At the r2SCAN+D3(BJ) level, ZrTiTe4 (P2/m) (at 1.5 GPa) shows a volume of 27.6 A^3/atom.
According to r2SCAN+rVV10, orthorhombic ordered VGe₀.₅Si₁.₅ (Amm2, orthorhombic) has a volume of 13.0 A^3/atom.
At the DFT-r2SCAN level, orthorhombic AuCuPd₈ (Cmmm, orthorhombic) shows a volume of 14.9 A^3/atom.
According to DFT-HSE06, cubic Ag₅La (F-43m, cubic) has a volume of 20.9 A^3/atom.
At the PET-OMat-S (machine-learned potential) level, cubic Fe₅Hf (F-43m, cubic) (uniaxial strain ε = +2.4% along [110]) shows a volume of 13.0 A^3/atom.
According to r2SCAN+SOC, Sr2BiSbO6 (R-3) (at 4 GPa) has a volume of 14.4 A^3/atom.
According to DFT-PBEsol, trigonal CuLaS₂ (P3m1, trigonal) has a volume of 21.8 A^3/atom. Experimentally, CuLaS2 (P21/c) has a volume of 20.86 Å³/atom (diffraction).
According to rev-vdW-DF2, 3R-WS2 (R3m) (+2.4% uniaxial strain along [1-100]) has a volume of 18.2 A^3/atom. Measurements on unstrained WS2 (R3m) find a volume of 17.74 Å³/atom (diffraction).
According to PET-OMat-S (machine-learned potential), orthorhombic zinc aluminate (Imma, orthorhombic) has a volume of 9.8 A^3/atom. In the lab, ZnAl2O4 (Fd-3m) shows a volume of 9.46 Å³/atom (diffraction).
At the PET-OMat-S (machine-learned potential) level, monoclinic Al₃Co₂Ni (C2/m, monoclinic) shows a volume of 12.2 A^3/atom.
At the PET-MAD-S 1.6 (machine-learned potential) level, tetragonal CaNRh (P4₂/mmc, tetragonal) shows a volume of 15.7 A^3/atom.
According to PET-OMAD-S (machine-learned potential), rhombohedral Hf₂Mo₂V (R-3m, rhombohedral) (uniaxial strain ε = +3.6% along [11-20]) has a volume of 17.0 A^3/atom.
According to DFT-PBEsol, tetragonal AgInSb (P4/nmm, tetragonal) has a volume of 24.7 A^3/atom.
According to DFT-r2SCAN, monoclinic As₄Ca₂SrTl₂ (C2/m, monoclinic) has a volume of 30.1 A^3/atom.
At the r2SCAN+rVV10 level, rhombohedral Br₆CaGe₂ (R-3m, rhombohedral) shows a volume of 30.1 A^3/atom.
According to DFT-PBEsol, orthorhombic ordered Sc₀.₄Ga₀.₆N (Imm2, orthorhombic) has a volume of 12.5 A^3/atom.
According to DFT (LDA), In2TeS4 (C2/m) (-0.75% biaxial strain in the (001) plane) has a volume of 24.1 A^3/atom.
According to DFT-HSE06, trigonal La₂Na₂SSe₃ (P3m1, trigonal) has a volume of 28.4 A^3/atom.
At the SG4 level, cubic CuMoV₂ (Fm-3m, cubic) shows a volume of 13.3 A^3/atom.
According to DFT-HSE06, tetragonal GeTe₄Zn₂ (I-42m, tetragonal) has a volume of 31.3 A^3/atom.
According to DFT-HSE06, hexagonal N₂SeZr₂ (P6₃/mmc, hexagonal) (under 8 GPa pressure) has a volume of 14.5 A^3/atom.
According to vdW-DF2, MgIn2ZnF6 (Fm-3m) has a volume of 14.9 A^3/atom.
According to DFT-PBEsol, tetragonal FeTe₄Zn₃ (P-42m, tetragonal) has a volume of 27.5 A^3/atom.
According to WC, cubic RuSn (Pm-3m, cubic) has a volume of 16.8 A^3/atom.
At the DFT-PBEsol level, tetragonal CdCsNaSe₂ (I-4m2, tetragonal) shows a volume of 29.7 A^3/atom.
According to DFT-r2SCAN, hexagonal CsSe₄TlY₂ (P-6m2, hexagonal) (uniaxial strain ε = -1% along [0001]) has a volume of 30.7 A^3/atom.
According to DFT-r2SCAN, orthorhombic Al₂PdY (Cmcm, orthorhombic) has a volume of 19.0 A^3/atom.
At the PET-OMat-S (machine-learned potential) level, tetragonal Al₄NiSi (P4/mmm, tetragonal) shows a volume of 16.5 A^3/atom.
At the r2SCAN+SOC level, monoclinic Al₄InP₃Sb₂ (Cm, monoclinic) shows a volume of 24.7 A^3/atom.
According to GFN1-xTB (tight binding), rhombohedral ordered Ga₀.₅Al₀.₅P (R3m, rhombohedral) (under 3 GPa pressure) has a volume of 21.0 A^3/atom.
At the DFT-PBEsol level, cubic magnesium telluride (Fm-3m, cubic) shows a volume of 25.7 A^3/atom. Experiment gives MgTe (P63mc) a volume of 32.42 Å³/atom (diffraction).
At the vdW-DF level, rhombohedral ordered Mg₀.₅Zn₀.₅O (R3m, rhombohedral) (under 6 GPa pressure) shows a volume of 12.2 A^3/atom.